Calculated properties

TaNb3Sb4 [Pmm2, no. 25]; MACE-MPA-0 (machine-learned potential); formation energy: -0.1 eV per atom
beta-NaS, +1% equibiaxial strain in (0001); PBEsol (remark: doubtful); static k value: 8
body-centered cubic Ta, +1.5% biaxial strain in (001), no Poisson relaxation; PBEsol; mean nearest-neighbor separation: 2.872 Å; smallest first-neighbour distance of tantalum: 2.872 Å; maximum distance from Ta to its first-shell neighbors: 2.872 Å
YAl2N3 [C2/c, no. 15]; PET-OMat-S (machine-learned potential); formation energy: -1.2 eV per atom
Bi2PbHfO6 [Pmm2, no. 25]; SCAN; electron band mass: 0.58 m_0
Ca2BiNbO6 [P4/mmm, no. 123]; PBE; crystal density: 5.231 g/cm3; mean nearest-neighbor separation: 2.229 Å; lattice parameter a: 4.245 Å; lattice constant c: 8.421 Å; Ca-site bond length averaged over the 12 nearest neighbours: 2.995 Å
WSSe [P-6m2, no. 187], at 4.5 GPa; HSE06@PBE; calculated VBM–CBM gap: 0.8 eV; vs experimental value: WSSe (P3m1): optical gap = 1.84 eV (film, 1 layer, photoluminescence band centre)
Cd3SeTe2 [P-3m1, no. 164]; WC; density of electronic states g(E) within roughly 0.2 eV on either side of the Fermi level: 0.417 states/eV per atom
ScGaN2 [P3m1, no. 156]; SevenNet-0 (machine-learned potential); formation energy: -1.0 eV per atom
SrVFeO4 [Cm]; r2SCAN; maximum local spin moment: 3.870 μ_B
IrCu3 [Cmmm, no. 65], at 4 GPa; r2SCAN; average volume per atom: 12 A^3/atom
SrBiSe2F, two-dimensional crystal; PBEsol; mean nearest-neighbor separation: 2.629 Å; out-of-plane distance between the outermost atoms: 11.72 Å; lattice parameter a: 4.098 Å; mean first-shell distance ⟨R⟩ for the Se site: 2.879 Å
Ta3AlC2 [P6_3/mmc, no. 194]; SCAN; density of electronic states g(E) within roughly 0.4 eV on either side of the Fermi level: 0.178 states/eV per atom
wurtzite SiGe, uniaxial [1-100] strain of +2%, laterally clamped; r2SCAN (remark: without LO-TO splitting); highest optical phonon frequency at Γ: 407 cm-1; vs experimental value: Si0.5Ge0.5 (diamond-type random alloy, Fd-3m): highest zone-centre phonon = 490 cm⁻¹ (film, 300 K, Raman scattering)
InGa2P3 [I-4m2, no. 119], uniaxial [100] strain of -3.6%, laterally clamped; r2SCAN; static k value: 12
LaBiGa2O6 [R3, no. 146]; SevenNet-0+D3(BJ) (machine-learned potential); VRH shear modulus G: 65.02 GPa; E_Hill: 168.9 GPa; elastic stiffness constant C11: 259.1 GPa; elastic stiffness constant C12: 128.7 GPa; elastic stiffness constant C13: 77.57 GPa; elastic stiffness constant C33: 197.9 GPa
K2Sn2PSb [P3m1]; PET-MAD-S 1.6 (machine-learned potential); bulk modulus B0: 28 GPa
AlB7N8 [Cm, no. 8]; PBE; lattice parameter a: 11.54 Å; lattice parameter b: 2.628 Å; lattice constant c: 8.752 Å; crystal density: 3.433 g/cm3; mean nearest-neighbor separation: 1.579 Å; ∠(a, c) of the conventional cell: 128.5 deg
BaGeO2, two-dimensional crystal, cell parameters taken from PbGeO2; r2SCAN; electron band mass: 1.15 m_0
HfPtS2Se2 [Pm, no. 6], +6.75% shear deformation between [010] and [100]; WC; mh* (harmonic average over directions): 0.536 m_0
Na2MnZnSb2 [P-4m2]; PBE; lattice parameter a: 4.418 Å; lattice constant c: 7.533 Å; crystal density: 4.629 g/cm3; mean nearest-neighbor separation: 2.932 Å; smallest first-neighbour distance of antimony: 2.769 Å; maximum distance from Sb to its first-shell neighbors: 2.769 Å
TiMo3Al2C2 [P3m1, no. 156]; LDA; formation energy: -0.4 eV per atom
wurtzite ZnTe; PBEsol (remark: doubtful: it includes the strain energy of another functional's geometry); total energy per atom referenced to the zinc-blende (B3) structure: 5.44 meV/atom
Mg2Cl3Br [P3m1, no. 156]; GW (G0W0 from PBE); calculated minimum direct band gap: 7.190 eV